At the r²SCAN level, Cd$_{4}$Cu$_{4}$S$_{7}$Se [P3m1, #156] shows a mean atomic volume of 21 Å³/atom. At the r2SCAN+D3(BJ) level, BaSrZr2O6 [R3] shows a static ε$_{r}$ of 14. At the HSE level, GaAlB2N4 [Pm] shows an electron effective mass of 0.73 m_0. According to GGA-PBEsol, Al$_{3}$AsInN$_{3}$ [P3m1, #156] has a density of electronic states g(E) within roughly 0.2 eV on either side of the Fermi level of 0.125 states/eV per atom. At the WC level, Ga$_{5}$LaRu [P4/mmm, #123] (remark: doubtful) shows a density of electronic states g(E) within roughly 0.2 eV on either side of the Fermi level of 0.349 states/eV per atom. According to r²SCAN, Mo$_{6}$TiV$_{4}$Zr [C2/m, #12] has a unit cell dimension a of 9.021 Å, a unit cell dimension b of 6.218 Å, a c-axis lattice parameter of 6.889 Å, a mass density of 8.359 g/cm^3, an average nearest-neighbor distance of 2.608 Å and a lattice angle β of the conventional cell of 109.2 °. Measurements on unstrained SnO2 (rutile, P42/mnm) find a highest zone-centre phonon of 779.2 cm⁻¹ (powder, Raman). At the rigid-ion Morse (force field) level, pyrite-type tin dioxide [Pa$\bar{3}$, #205] (sheared by +0.75% between the [110] and [001] axes) (remark: without LO-TO splitting) shows a highest-frequency Γ mode without LO–TO splitting of 775 1/cm. According to SCAN+rVV10, AuI$_{4}$In [I$\bar{4}$, #82] has a theoretical minimum direct energy gap of 1.633 eV. At the rVV10 level, HfPt$_{2}$S$_{5}$Se [P3m1, #156] shows an electron effective mass of 0.48 m_0. At the HSE level, BaBrCa$_{2}$I$_{5}$ [Cm, #8] shows a theoretical bandgap of 5.0 eV. According to vdW-DF-C09, lanthanum aluminum germanide [P6/mmm, #191] (fixed LaGaGe cell) has a density of electronic states g(E) within roughly 0.2 eV on either side of the Fermi level of 0.298 states/eV per atom. At the GGA-PBEsol level, O$_{6}$SnTi$_{2}$ [P$\bar{3}$1m, #162] shows an elastic-constant Debye temperature T$_{D}$ of 686.0 K. At the HSE level, AgI$_{4}$Li$_{2}$Na [I$\bar{4}$2m, #121] shows a theoretical bandgap of 4.2 eV. According to r²SCAN, InPd$_{2}$Ta [P4/mmm, #123] (remark: doubtful) has a room-temperature resistivity of 22 μΩ cm. At the optB88-vdW+SOC level, F$_{6}$LiRu [P312, #149] ((0001) biaxial strain, ε = +2.4%) shows a largest atomic spin magnetic moment of 2.049 μB and a maximum on-site orbital magnetic moment (absolute value) of 0.040 μB. At the PET-MAD-S 1.6+D3(BJ) (machine-learned potential) level, BaNbBiO6 [P312, trigonal] shows an elastic stiffness constant C$_{44}$ of 30.14 GPa, a ν (Hill average) of 0.335, a longitudinal sound velocity v$_{l}$ (polycrystalline) of 4.589 km/s, a transverse wave speed c$_{T}$ in a polycrystalline solid of 2.288 km/s and an elastic-constant Debye temperature T$_{D}$ of 300.6 K. At the GGA-PBEsol level, In2GeBr2I2 [C2/m] shows a hole conductivity effective mass (directional harmonic mean) of 0.398 m_0, a polycrystalline shear modulus in the Voigt-Reuss-Hill approximation of 8.02 GPa, a polycrystalline Young's modulus (Hill) of 21.24 GPa, a ν (Hill average) of 0.324 and a longitudinal sound velocity v$_{l}$ (polycrystalline) of 2.450 km/s. According to LDA, GaInNa$_{2}$Se$_{4}$ [I$\bar{4}$2m, #121] (remark: doubtful) has a static ε$_{r}$ of 8. At the vdW-DF3-opt1 level, CaF2 [Fm-3m] (+1.12% shear strain between [110] and [001]) shows a minimum optical phonon frequency ω$_{min}$ at the Γ point (imaginary modes negative) of 256.5 1/cm. At the LDA level, CSi$_{3}$Sn$_{4}$ [P3m1, #156] (remark: without LO-TO splitting) shows a highest-frequency Γ mode without LO–TO splitting of 551 1/cm. According to r²SCAN, Cs$_{4}$H$_{4}$SSe$_{2}$Te [Cm, #8] has a hole conductivity effective mass (directional harmonic mean) of 1.079 m_0, a polycrystalline shear modulus in the Voigt-Reuss-Hill approximation of 3.71 GPa, a polycrystalline Young's modulus (Hill) of 9.82 GPa, a largest normal-mode wavenumber at the simulation cell's Brillouin-zone center of 2651 1/cm, a ν (Hill average) of 0.325 and a longitudinal sound velocity v$_{l}$ (polycrystalline) of 2.065 km/s. According to r²SCAN, BY$_{2}$ [R$\bar{3}$m, #166] (remark: without LO-TO splitting) has a highest-frequency Γ mode without LO–TO splitting of 444 1/cm. At the HSE level, BaPtSeO6 [P312] (on the lattice of BaPtTeO6) shows a theoretical bandgap of 3.3 eV. At the r²SCAN level, MgAgGaTe3 [Cm] (remark: without LO-TO splitting) shows a highest-frequency Γ mode without LO–TO splitting of 263 1/cm.